crystal, symmetry, system, method, remark, calculated smallest valence-to-conduction band gap at the same k-point [eV], lab value
Cd2Zn2PbGeO8, "Pmm2, No. 25", +4.5% shear deformation between [100] and [010], DFT-PBEsol, doubtful: the gap is so narrow that the bands may be crossed or inverted, 0.045, -
Hf3PtS8, "P2/m, No. 10", -, HSE06@PBE, -, 1.877, -
InGaAl3N5, R3m, +1% biaxial strain in the (0001) plane, PW91, -, 1.351, -
α-Ga2O3, R-3c, -0.8% biaxial strain in the (0001) plane, DFT (LDA), -, 3.021, "unstrained Ga2O3 (α (corundum), R-3c): smallest direct gap 5.3 eV"
In2As3Al3N8, Pm, -, DFT (LDA), -, 0.768, -
β-yttrium disilicate, "C2/m, No. 12", [010] axis strained uniaxially by +1.5%, PBE0@PBE, -, 7.295, -
LaLuAl2O6, "I-42m, No. 121", +1% isotropic strain within the (001) plane, PBEsol0, -, 6.122, -
hexagonal boron nitride, -, -, hybrid DFT (HSE06), -, 4.826, "BN (hexagonal (layered), P63/mmc): smallest direct gap 6.42 eV (film, 300 K, photocurrent excitation spectroscopy)"
Pb3S2Se, "I4/mmm, No. 139", -1% isotropic strain within the (001) plane, HSE06@PBE, -, 0.431, -
cubic strontium titanate, -, -, GW (G0W0 from PBE), -, 3.673, "smallest direct gap 3.77 eV (cubic perovskite, single crystal, 300 K, spectroscopic ellipsometry)"
ordered Ge0.5Si0.5O2, "Cmmm, No. 65", +2% isotropic strain within the (001) plane, GW (G0W0 from PBE), -, 5.238, -
ordered CaMg0.5Zn1.5O3, "R3, No. 146", -1% isotropic strain within the (0001) plane, HSE06@PBE, -, 3.376, -
CsGaF4, "I-4m2, No. 119", -, HSE06@PBE, -, 7.863, -
PbI2, -, "sheet, -1% biaxial strain in its plane", DFT-PBEsol, -, 2.845, -
SbPN2Cl4, Cm, -, HSE06@PBE, -, 3.904, -
MoSeTe, "P63mc, No. 186", +0.5% isotropic strain within the (0001) plane, HSE06@PBE, -, 1.726, -